First-principles data

compound  symmetry  system  theory  remark  result  measured
Zn3SSe2  P3m1  neutral S interstitial, 24-atom cell  HSE06@PBE  -  calculated widest DOS gap near the Fermi level E_F 2.028 eV; calculated energy separation between the highest filled and lowest empty states 2.028 eV  -
Sc2Sb4Se6Te3  P1, No. 1  neutral selenium vacancy (VSe) (site 5 of 6), 30-site supercell  HSEsol  -  calculated widest DOS gap near the Fermi level E_F 0.349 eV; calculated energy separation between the highest filled and lowest empty states 0.349 eV  -
matlockite-type BaFCl  P4/nmm  neutral Cl vacancy, 24-atom cell  PBE0@PBE  -  calculated widest DOS gap near the Fermi level E_F 5.196 eV; calculated energy separation between the highest filled and lowest empty states 1.783 eV; M_tot per cell 1 μ_B; highest spin moment of any atom 0.015 μ_B  -
Sb4Se3Te3  P1, No. 1  substitutional phosphorus impurity at the tellurium site (PTe) (site 3 of 3), substitution level 1/9  PBE+D3(BJ)  -  calculated widest DOS gap near the Fermi level E_F 0.239 eV; calculated energy separation between the highest filled and lowest empty states 0.000 eV  undoped Sb2Se1.5Te1.5 (alloy): optical gap = 0.09 eV (optical properties)
barium monoferrite (Fe2BaS4)  -  neutral iron self-interstitial (Fe_{i}), 28-site supercell  r2SCAN meta-GGA  -  calculated widest DOS gap near the Fermi level E_F 0.300 eV; calculated energy separation between the highest filled and lowest empty states 0.282 eV  -
beta-HGaO2  Pmn21  Sn substituting for Ga, 1 in 8  DFT (PBEsol)  -  calculated widest DOS gap near the Fermi level E_F 2.631 eV; calculated energy separation between the highest filled and lowest empty states 0.000 eV  HGaO2 (α, orthorhombic, Pnma): optical gap = 5.27 eV (direct allowed, sol-gel film on quartz annealed at 300 C, UV-VIS absorption)
TiSnBa2O6  Amm2, No. 38  neutral titanium on the barium site (TiBa), 30-site supercell  r2SCAN meta-GGA  doubtful: the moment doesn't fit the electron count, so bands are partly filled on this k-mesh  calculated widest DOS gap near the Fermi level E_F 2.181 eV; calculated energy separation between the highest filled and lowest empty states 0.000 eV  -
Cd2AsP3  C2, No. 5  neutral copper interstitial defect (Cu_{i}), 24-site supercell  r2SCAN meta-GGA  -  calculated widest DOS gap near the Fermi level E_F 0.569 eV; calculated energy separation between the highest filled and lowest empty states 0.000 eV  -
germanium nitride (Ge3N4)  P31c, No. 159  neutral nitrogen self-interstitial (N_{i}), 28-site supercell  DFT (PBEsol)  -  calculated widest DOS gap near the Fermi level E_F 0.677 eV; calculated energy separation between the highest filled and lowest empty states 0.677 eV  -
GaAlO3  Cc  P substituting for O (next to 1 Al and 2 Ga), 1 in 24  HSE06@PBE  doubtful  calculated widest DOS gap near the Fermi level E_F 2.433 eV  GaAlO3 (alloy, R-3c): band gap = 6.45 eV (film, XPS energy-loss onset)
ZnCaF4  I41/a, No. 88  -  HSE06@PBE  -  calculated widest DOS gap near the Fermi level E_F 7.493 eV; calculated energy separation between the highest filled and lowest empty states 7.493 eV  -
SnGeC2  P3m1  Ga substituting for Ge (site 2 of 2), 1 in 8  mBJ  -  calculated widest DOS gap near the Fermi level E_F 2.076 eV; calculated energy separation between the highest filled and lowest empty states 0.000 eV  -